Computed values

We ran HSE06 on Sc₃GeN (Pm3̄m) (under 12 GPa pressure) and found that its density of electronic states g(E) within roughly 0.2 eV on either side of the Fermi level is 0.414 states/eV per atom.

We ran MACE-MPA-0 (machine-learned potential) on Pt₆CuSb (P4/mmm) (P4/mmm ordered phase, 33% dissimilar pairs) and found that its V/N is 15.8 A^3/atom.

We ran r²SCAN on LuMoN₃ (Ama2) and found that its V/N is 14.1 A^3/atom.

When Mn3FeB3C (Pm) is calculated with r²SCAN, the magnetic moment per atom is 1.05 μB/atom.

We ran PBEsol on monoclinic In₂Ge₂O₇ and found that its lattice constant a is 6.658 Å, its unit-cell edge length b is 8.869 Å, its unit-cell edge length c is 4.961 Å, its ρ is 5.645 g cm⁻³ and its β (conventional cell) is 102.1 °. Experiment gives it a = 6.647, b = 8.773, c = 4.918 Å (300 K, X-ray diffraction, on the paper's own axes).

When HfNb₆P₄ (P6̄m2) is calculated with MACE-MPA-0 (machine-learned potential), the V/N is 16.2 A^3/atom.

When PbGe₃ (I4̄2d) is calculated with PBEsol, the V/N is 26.8 A^3/atom.

We ran PBEsol+DMFT on Fe₅Ni₄Si₃ (Imm2) (Imm2 ordered phase, 67% dissimilar pairs) and found that its maximum long-time d-shell magnetic moment in the paramagnetic phase is 2.314 μB and its largest instantaneous d-electron local moment is 2.573 μB.

When ordered AlSe₀.₅S₀.₅ (P2/m) is calculated with PBEsol, the ΔHf is -0.69 eV/atom.

We ran HSE06 on Ni₂Co₄Al₃ (P3̄m1) and found that its density of electronic states g(E) within roughly 0.2 eV on either side of the Fermi level is 0.323 states/eV per atom, its spin polarisation near the Fermi level is -25.63 % and its maximum site-projected spin moment is 1.735 μB.

When Ti₂In₃ (Fdd2) is calculated with r²SCAN, the lattice constant a is 10.16 Å, the unit-cell edge length b is 14.20 Å, the unit-cell edge length c is 5.559 Å, the ρ is 7.290 g cm⁻³ and the mean nearest-neighbour distance is 2.885 Å.

When Ca₆In₂O (Fm3̄m) is calculated with HISS, the calculated Eg is 0.00 eV.